* ordered CdSe0.6Te0.4 (Imm2), +0.8% equibiaxial strain in (010): bond-order (force field) volume 30 Å³ per atom
* lanthanum tungsten nitride (LaWN3) (Pmc2_1): hybrid DFT (HSE06) volume 13 Å³ per atom
* Zr3S5Te (P3m1), P = 6 GPa: DFT (LDA) volume 20 Å³ per atom
* TaNb2Te6H3 (Cm): DFT (LDA) volume 19 Å³ per atom
* SrCa3Ga2 (P4mm): PET-MAD-S 1.6 (machine-learned potential) volume 32 Å³ per atom
* AuZnGe (F-43m): SevenNet-l3i5 (machine-learned potential) volume 20 Å³ per atom
* MgSnSbBi (R3m): DFT (LDA) volume 35 Å³ per atom
* Ti2TaVGe2 (P-4m2): DFT (LDA) volume 15 Å³ per atom
* Ti3CN2 (I4/mmm): DFT (LDA) volume 9 Å³ per atom
* HfZr3Ir4As4 (P-43m): AM05 volume 19 Å³ per atom
* LaAgPb (P63mc): PET-OMAD-S (machine-learned potential) volume 27 Å³ per atom
* Cd5SSe3Te (R3m): PET-OMAD-S (machine-learned potential) volume 29 Å³ per atom
* K2CdGeS4 (I-4): SCAN volume 27 Å³ per atom
* BeZn3Se4 (P3m1): DFT (r2SCAN) volume 21 Å³ per atom
* NbPt2 (Immm), +0.8% equibiaxial strain in (001): PET-MAD-S 1.6 (machine-learned potential) volume 16 Å³ per atom [measured: unstrained NbPt2 (Immm): volume 15.60 Å³/atom (diffraction)]
* iron(III) tantalate (FeTaO4) (I-4m2), -3.6% equibiaxial strain in (001): PET-OMat-S (machine-learned potential) volume 13 Å³ per atom